Computed values

| formula | symmetry | system | theory | remark | result | experiment |
|---|---|---|---|---|---|---|
| Hf2PtSe3Te3 | Cm | -2% uniaxial strain along [010] | HSE06+D3(BJ) | - | calculated band gap 0.65 eV | - |
| Ca4TeSeF4 | Cmmm | +1% biaxial strain in the (001) plane | r²SCAN | - | calculated band gap 2.58 eV | - |
| tantalum tungsten vanadium sulfide (TaWV2S8) | P3m1 | - | r2SCAN+D3(BJ) | - | atomic volume 18.1 Å^3/atom | - |
| TaNb3AsP3 | Cm | - | HSE03 | - | atomic volume 16.1 Å^3/atom | - |
| magnesium germanium nitride | I-42d | -2.4% (110) biaxial strain | r²SCAN | - | calculated minimum vertical band gap 3.321 eV | MgGeN2 (Pna21): band gap = 4.28 eV (film, optical transmittance) |
| indium gallium phosphide (InGa4P5) | I-4m2 | - | GFN1-xTB (tight binding) | without LO-TO splitting | top zone-centre optical mode 364 cm⁻¹ | - |
| Lu2S2O6ClF | Pm | - | r²SCAN | doubtful | electron band mass 1.27 m_0 | - |
| InAlO3 | R3c | - | r²SCAN | - | calculated minimum vertical band gap 3.139 eV | - |
| hafnium oxide | C2/m | - | r²SCAN | - | ρ 8.138 g/cm3; average nearest-neighbor distance 1.984 Å; a-axis length 13.08 Å; b lattice parameter 3.950 Å; lattice parameter c 6.961 Å; lattice parameter β (conventional cell) 107.1 deg | HfO2 (tetragonal, P42/nmc): density = 10.01 g/cm³ (theoretical density) |
| Ru-Pt compound RuPt2 | I4/mmm | - | rSCAN | - | mean density of states in a window of roughly ±0.2 eV centred on EF 1.348 states/eV per atom; average electron speed at the Fermi level 4.096 10⁵ m/s | - |
| CdZnHg2STe3 | Amm2 | - | GGA-PBEsol | - | softest optical mode frequency at q = 0 (negative if unstable) 21.62 cm⁻¹ | - |
| lithium silver indium sulfide (LiAgIn2S4) | I-4 | - | GGA-PBEsol | - | single-crystal elastic constant C13 43.24 GPa; single-crystal elastic constant C33 63.00 GPa; single-crystal elastic constant C44 23.84 GPa; ν (Hill average) 0.351; longitudinal acoustic velocity (polycrystalline average) 4.064 km/s; shear sound speed (polycrystalline) 1.945 km/s | - |
| potassium strontium phosphide (KSrP) | F-43m | - | r²SCAN | doubtful | hole effective mass (harmonic mean over directions) 1.457 m_0 | - |
| BaCoNiAs2 | I-4m2 | - | HSE | doubtful: it relaxed to a cell whose proportions differ from the given one's by over 8%; without LO-TO splitting | top zone-centre optical mode 246 cm⁻¹ | - |
| Hf-Fe-Ir-Al compound HfFeIrAl | F-43m | - | HSE | - | calculated band gap 1.51 eV | - |
| Ba-Zn-Al compound Ba2Zn3Al | Cm | - | TM | doubtful: it includes the strain energy of another functional's geometry | enthalpy of formation -0.11 eV atom⁻¹ | - |